Computed values

K2HfF4BrCl [Cm], at 3 GPa by BLYP → cell volume per atom 20.7 Å3/atom
Ga2InN2Sb [Cm] by r²SCAN → cell volume per atom 17.2 Å3/atom
2H-Au by SCAN+rVV10 → cell volume per atom 17.0 Å3/atom; vs lab value: volume 17.77 Å³/atom (diffraction)
Ti3NbAl4 [Pm] by LDA → cell volume per atom 15.5 Å3/atom